Within r2SCAN meta-GGA, trigonal Li4PtAg (space group P-3m1) is found to have a volume of 14 Å³/atom.
rhombohedral NaSnS2 (space group R-3m) was studied in r2SCAN+rVV10, where its volume equals 22 Å³/atom.
Within r2SCAN meta-GGA, tetragonal CaPd2Ge2 (space group I4/mmm) is found to have a volume of 19 Å³/atom.
Within r2SCAN+rVV10, tetragonal KAgBr4 (space group I4/mcm) is found to have a volume of 32 Å³/atom.
triclinic Sr3OI3Cl (space group P-1) was studied in r2SCAN meta-GGA, where its volume equals 34 Å³/atom.
MoGaB (space group I41/amd) was studied in r2SCAN meta-GGA, where its volume equals 12 Å³/atom.
Within r2SCAN+rVV10, monoclinic WOSF (space group C2) is found to have a volume of 16 Å³/atom.
ScTe2O5Cl (space group P-1) was studied in r2SCAN+rVV10, where its volume equals 17 Å³/atom.
orthorhombic KPtB (space group Cmce) was studied in r2SCAN meta-GGA, where its volume equals 22 Å³/atom.
When PbS (Fm-3m) is measured, the volume is 25.86 Å³/atom (120 K, diffraction). Within r2SCAN meta-GGA, monoclinic PbS (space group C2/m) is found to have a volume of 28 Å³/atom.
As measured, Ag(NH3)Br (P21/m) has a volume of 13.75 Å³/atom (100 K, diffraction). Within r2SCAN+D4, monoclinic Ag(NH3)Br (space group P2_1/m) is found to have a volume of 14 Å³/atom.
cubic MgIrCuBe (space group F-43m) was studied in r2SCAN meta-GGA, where its volume equals 12 Å³/atom.
Within r2SCAN meta-GGA, Ti2MoPt (space group Fm-3m) is found to have a volume of 15 Å³/atom.
Within DFT (PBE), cubic Y4Ir3 (space group I-43d) is found to have a volume of 23 Å³/atom.
Within r2SCAN meta-GGA, rhombohedral NaAsP2Se6 (space group R3) is found to have a volume of 27 Å³/atom.
Within r2SCAN+rVV10, tetragonal NaTlBi2 (space group I4/mmm) is found to have a volume of 29 Å³/atom.
Within r2SCAN meta-GGA, rhombohedral CsGeAs3O6 (space group R3) is found to have a volume of 23 Å³/atom.
Within r2SCAN meta-GGA, monoclinic KNbWO6 (space group P2) is found to have a volume of 14 Å³/atom.
tetragonal LiAlTiO4 (space group P4_122) was studied in r2SCAN meta-GGA, where its volume equals 10 Å³/atom.
trigonal ThAu2As2 (space group P-3m1) was studied in r2SCAN meta-GGA, where its volume equals 23 Å³/atom.
KCuS (space group Pnma) was studied in HSE06 hybrid DFT, where its volume equals 32 Å³/atom.
Within r2SCAN meta-GGA, Li4La7Sb5O24 (space group R3) is found to have a volume of 13 Å³/atom.
cubic TlMoO3 (space group Pm-3m) was studied in r2SCAN meta-GGA, where its volume equals 13 Å³/atom.
orthorhombic CsBiTa2O7 (space group Pmc2_1) was studied in r2SCAN meta-GGA, where its volume equals 16 Å³/atom.